compound & symmetry & case & measured & functional & remark & result \\
\hline
HgBa$_2$CuO$_4$ & P4/mmm & (001) biaxial strain, ε = -1.5% & - & DFT (LDA) & without LO-TO splitting & highest Γ-point phonon frequency 648 cm^-1 \\
TiWO$_5$ & Pmm2 & -0.8% uniaxial deformation along [010] & - & DFT-PBE & - & V/N 13.4 Å^3/atom \\
Mg$_4$GeSiO$_8$ & C2/m & - & - & MACE-MPA-0 (machine-learned potential) & - & frequency of the lowest Γ-point optical mode (negative values denote imaginary frequencies) 154.5 cm^-1 \\
LaCu2InO4 & C2/m & -2% biaxial strain in the (001) plane & - & DFT-PBE & - & V/N 16.1 Å^3/atom \\
CaMn$_2$As$_2$ & P-3m1 & (0001) biaxial strain, ε = +2% & - & revPBE & doubtful & DOS within ~0.2 eV of E$_F$ 0.147 states/eV per atom \\
L12 ScIr$_3$ & - & - & - & optB86b-vdW & - & Poisson's ratio (Hill) 0.295; isotropic aggregate V$_P$ 4.992 km/s; polycrystalline transverse sound velocity 2.690 km/s; Θ$_D$ (elastic) 361.6 K \\
LiCoOSe & R3m & at a pressure of 4.5 GPa & - & DFT-PBEsol & - & V/N 11.5 Å^3/atom \\
CdHgTe$_2$ & P3m1 & (0001) plane strained biaxially by +1.5%, remaining dimensions unchanged & - & Stillinger-Weber (force field) & - & frequency of the lowest Γ-point optical mode (negative values denote imaginary frequencies) 45.15 cm^-1 \\
FeCo$_2$Ni & Cmmm & - & - & DFT-PBE & - & V/N 11.1 Å^3/atom \\
SrCd$_2$Sb$_2$ & P-3m1 & - & volume 30.04 Å³/atom (diffraction) & DFT-r2SCAN & - & V/N 30.9 Å^3/atom \\
Sc$_2$InGaS$_6$ & Cm & - & - & DFT-PBEsol & doubtful & m$_e$* 0.86 mₑ \\
Cu2WS4 & - & sheet, +4% uniaxial strain in its plane, at right angles to a shortest lattice vector & - & DFT-r2SCAN & - & frequency of the lowest Γ-point optical mode (negative values denote imaginary frequencies) 93.62 cm^-1 \\